Crystal & Space group & System & Functional & Remark & Result & lab value \\
\hline
HfSnPtS₆ & - & substitutional Sb impurity at the Pt site in a sheet, 1 in every 4 substituted & hybrid DFT (HSE06) & - & EA 5.78 eV & - \\
Ba₂YFe₃O₈ & P4/mmm & - & DFT-PBEsol & not the ground state & mean density of states in a window of roughly ±0.4 eV centred on EF 0.398 states/eV per atom; spin polarization ratio near the Fermi energy -54.13 %; maximum spin magnetic moment on a single atom 3.110 μ_B & ordered moment = 3.49 μB (for Fe, 295 K, neutron powder diffraction) \\
TiMo2NbC4 & P-1 & neutral Nb vacancy, 32-atom cell, from the pure elements & DFT-PBEsol & - & ΔEf 4.65 eV & - \\
BaMn₃As₃ & P6₃/m & (101̄0) slab, 15.0 Å thick & PBEsol+DMFT & - & maximum PM-phase persistent d-shell moment 0.882 μ_B; largest instantaneous d-shell magnetic moment 2.204 μ_B; mass enhancement m*/m 1.975 & - \\
CsTlF₂ & C2/m & (0 0 1) slab, 5.4 Å thick & hybrid DFT (HSE06) & - & surface energy per unit area 0.13 J m⁻² & - \\
BiSb₂Te₄ & R3̄m & two-dimensional (2D) nanosheet, 1-layer-thick film & HSE06+D3(BJ) & - & E_vac − EF 4.25 eV & - \\
BaInP & Pnma & - & DFT (r2SCAN) & - & heat of formation -0.96 eV per atom & - \\
Zr2AlN & C2/m & - & PET-OMat-S (machine-learned potential) & - & G_VRH 64.00 GPa; polycrystalline Young's modulus (Hill) 163.4 GPa; VRH Poisson's ratio 0.276; longitudinal wave speed cL in a polycrystal 6.092 km/s; transverse wave speed cT in a polycrystalline solid 3.386 km/s; Debye temperature ΘD from the average sound velocity 440.0 K & - \\